First-principles data

Crystal, Symmetry, System, measured, Theory, Remark, Result
hexagonal K3As (potassium arsenide), P63/mmc, -, volume = 36.99 Å³/atom (diffraction), DFT (LDA), -, mean atomic volume 33.7 Å³/atom
orthorhombic Mg2CdZn2Te5, Imm2, "ε_biax = +1.5% in the (010) plane, all other strains zero", -, DFT-r2SCAN, -, average distance from each atom to its closest neighbor 2.756 Å; shortest bond length from Te to its first coordination sphere 2.695 Å; longest Te bond length in the first coordination shell 2.852 Å
trigonal MgCu2ZnO4, P3m1, -, -, SevenNet-0 (machine-learned potential), -, formation energy from the elements -1.25 eV atom⁻¹
trigonal InAl2P2Sb, P3m1, fixed InAl2P2As cell, -, DFT-HSE06, -, calculated band-gap energy 1.08 eV
Al2TeSe, R3m, -, -, r2SCAN+D3(BJ), -, hole effective mass mh* harmonically averaged over directions 0.368 m0
AlSb, F-43m, -, band gap = 1.6 eV (300 K), PBE0@PBE, -, calculated band-gap energy 2.38 eV
orthorhombic ordered Zr0.8Ti0.2O2, Immm, -, -, r2SCAN+D3(BJ)-ATM, -, formation energy from the elements -3.58 eV atom⁻¹
tetragonal AgIn2, I4/mmm, initial structure: I4/mmm, -, DFT-PBEsol, -, mean density of states in a window of roughly ±0.2 eV centred on EF 0.435 states/eV per atom; mean Fermi speed 11.49 10⁵ m/s
rhombohedral In3Ga3WO12, R3, -2% equibiaxial strain in (0001), -, HSE06@PBE, -, calculated band-gap energy 3.45 eV
orthorhombic TiW, Cmmm, -, -, DFT-PBE, -, mean atomic volume 16.2 Å³/atom
cubic TeSe, F-43m, -, -, revPBE+D3(BJ), -, mean density of states in a window of roughly ±0.2 eV centred on EF 0.976 states/eV per atom; mean Fermi speed 4.692 10⁵ m/s; relative energy vs. the C2 polymorph 612.9 meV per atom
spinel Y2CdS4, Fd-3m, -0.5% equibiaxial strain in (001), -, DFT (LDA), doubtful: the differences between the cells may be largely numerical noise or rounding, conduction-band effective mass 0.20 m0
triclinic Si3GeN4SeO, P1, +1.5% equibiaxial strain in (100), -, PBE+D3(BJ), -, conduction-band effective mass 0.46 m0
Sn2HfTiO6, Amm2, -, -, MACE-MPA-0 (machine-learned potential), -, mean atomic volume 14.2 Å³/atom
tetragonal Ba2TiSnO6, P4/mmm, under 4 GPa pressure, -, PET-MAD-S 1.6+D3(BJ) (machine-learned potential), -, mean atomic volume 13.0 Å³/atom
hexagonal SiP2O7 (silicon pyrophosphate), P63/m, +3% equibiaxial strain in (0001), -, HSE06@PBE, -, calculated band-gap energy 7.84 eV
cubic perovskite PbSnO3, Pm-3m, -, "PbSnO3 (Fd-3m): band gap = 2.8 eV (powder, UV-vis diffuse reflectance)", HSEsol, -, "calculated direct gap Eg,dir 4.067 eV"
trigonal NbWC, P3m1, [11-20] axis strained uniaxially by -0.5%, -, DFT-r2SCAN, -, mean density of states in a window of roughly ±0.2 eV centred on EF 0.346 states/eV per atom; mean Fermi speed 6.653 10⁵ m/s
triclinic ScGaGeSiO7, P1, "ε_biax = -3% in the (001) plane, all other strains zero", -, DFT-r2SCAN, -, average distance from each atom to its closest neighbor 1.718 Å; shortest bond length from Ga to its first coordination sphere 1.861 Å; longest Ga bond length in the first coordination shell 1.985 Å
orthorhombic NbTi2Si6, C222, -, -, MACE-MPA-0 (machine-learned potential), -, Voigt–Reuss–Hill shear modulus 128.0 GPa; VRH Young's modulus 313.9 GPa; Poisson's ratio (Hill) 0.226; vL (polycrystal) 8.850 km/s; aggregate shear-wave velocity VS 5.264 km/s; Debye characteristic temperature from elastic data 715.5 K
ordered ReS1.5Se0.5, -, 2D slab, -, DFT-PBEsol, doubtful, work function φ 4.32 eV
tetragonal Ba2ScNbO6, P4/mmm, [110] axis strained uniaxially by +0.5%, -, SevenNet-0 (machine-learned potential), -, mean atomic volume 14.6 Å³/atom
pyrite-type ruthenium disulfide, Pa-3, -, volume = 14.72 Å³/atom (diffraction), rev-vdW-DF2, -, mean atomic volume 14.9 Å³/atom
tetragonal Pb2FeN2, I4/mmm, -, -, DFT-PBEsol, -, mass per unit volume 9.871 g cm⁻³; average distance from each atom to its closest neighbor 2.022 Å; lattice parameter along the a axis 3.794 Å; length of lattice vector c 11.65 Å; average nearest-neighbor distance at the 2-coordinate Fe site 1.809 Å